Calculated properties

When the (110) surface of MgBeSi2P4 [I-4] is calculated with HSE06, as a correction to r2SCAN+rVV10 (remark: from the mean of two faces 0.8 eV apart), the HSE06 ionisation potential (IP) is 5.95 eV and the electron affinity (EA) from the HSE06 hybrid functional is 3.99 eV. We ran HSE06, as a correction to r2SCAN+rVV10 on a Ca(AsF₆)₂(001) slab [P-4m2] and found that its HSE06 ionisation potential (IP) is 12.19 eV and its depth of the HSE06 conduction band edge below the vacuum level at the most stable surface is 3.98 eV. When a GeSe₂(001) slab [P4₂/nmc] is calculated with HSE06, as a correction to r2SCAN+rVV10, the HSE06 ionisation potential (IP) is 5.47 eV and the electron affinity (EA) from the HSE06 hybrid functional is 4.32 eV. When an Al₂WO₆(110) slab [P4₂/mnm] is calculated with HSE06, as a correction to r2SCAN+rVV10, the HSE06 ionisation potential (IP) is 8.79 eV and the depth of the HSE06 conduction band edge below the vacuum level at the most stable surface is 5.74 eV. When the (110) surface of CuNbO3 [C2/m] is calculated with HSE06, as a correction to r2SCAN+rVV10, the HSE06 ionisation potential (IP) is 7.09 eV and the depth of the HSE06 conduction band edge below the vacuum level at the most stable surface is 4.84 eV. We ran HSE06, as a correction to r2SCAN+rVV10 on the (10-10) surface of 2H-CuAlO2 [P63/mmc] and found that its HSE06 ionisation potential (IP) is 5.99 eV and its depth of the HSE06 conduction band edge below the vacuum level at the most stable surface is 2.47 eV. When an Ac₆IrO₁₂(0001) slab [R-3] is calculated with HSE06, as a correction to r2SCAN+rVV10, the HSE06 ionisation potential (IP) is 5.89 eV and the depth of the HSE06 conduction band edge below the vacuum level at the most stable surface is 3.77 eV. We ran HSE06, as a correction to r2SCAN+rVV10 on the (10-2) surface of Hg2TeBr3 [P21/c] and found that its HSE06 ionisation potential (IP) is 7.28 eV and its electron affinity (EA) from the HSE06 hybrid functional is 4.56 eV. When the (10-10) surface of Na3Ca3AlSb4 [P63mc] (atoms: as cut, against: water) is calculated with HSE06, as a correction to r2SCAN+rVV10, the HSE06 ionisation potential (IP) is 2.30 eV and the electron affinity (EA) from the HSE06 hybrid functional is 1.45 eV. We ran HSE06, as a correction to r2SCAN on the (11-1) surface of HfZrO4 [P21/c] and found that its HSE06 ionisation potential (IP) is 8.43 eV and its electron affinity (EA) from the HSE06 hybrid functional is 3.06 eV. When a Cu₂ZnGeTe₂S₂(100) slab [C2] is calculated with HSE06, as a correction to r2SCAN+rVV10 (remark: about 0.5 eV more on a face of like energy), the HSE06 ionisation potential (IP) is 5.01 eV and the depth of the HSE06 conduction band edge below the vacuum level at the most stable surface is 3.94 eV. We ran HSE06, as a correction to r2SCAN+rVV10 on the (100) surface of CoAl2O4 [Fd-3m] (atoms: relaxed in HSE06) and found that its HSE06 ionisation potential (IP) is 5.80 eV and its electron affinity (EA) from the HSE06 hybrid functional is 0.71 eV. Experimentally, the (110) surface of ZnTe (F-43m) has an ionisation energy of 5.75 eV ((110) face). Experimentally, ZnTe (F-43m) has an electron affinity of 3.5 eV (300 K). We ran HSE06, as a correction to r2SCAN+rVV10 on a ZnTe(110) slab [F-43m] and found that its HSE06 ionisation potential (IP) is 5.63 eV and its electron affinity (EA) from the HSE06 hybrid functional is 3.31 eV. When an AgMo₂SbO₈(010) slab [C2/m] is calculated with HSE06, with the vacuum from r2SCAN+rVV10, the HSE06 ionisation potential (IP) is 6.19 eV and the depth of the HSE06 conduction band edge below the vacuum level at the most stable surface is 3.84 eV. Measurements on Al2O3 (phase not stated) find an electron affinity of 1.92 eV. We ran HSE06, as a correction to r2SCAN+rVV10 on a CaIrO3-type Al₂O₃(011) slab [Cmcm] (remark: about 1.9 eV less on a face of like energy; a learned potential puts a cut that couldn't be used 0.32 J/m² lower; the crystal distorts in a learned potential) and found that its HSE06 ionisation potential (IP) is 9.35 eV and its depth of the HSE06 conduction band edge below the vacuum level at the most stable surface is 2.80 eV. We ran HSE06, as a correction to r2SCAN+rVV10 on an Y(SeO₃)F(011) slab [P2₁/c] (remark: about 0.8 eV more on a face of like energy) and found that its HSE06 ionisation potential (IP) is 8.00 eV and its depth of the HSE06 conduction band edge below the vacuum level at the most stable surface is 2.19 eV.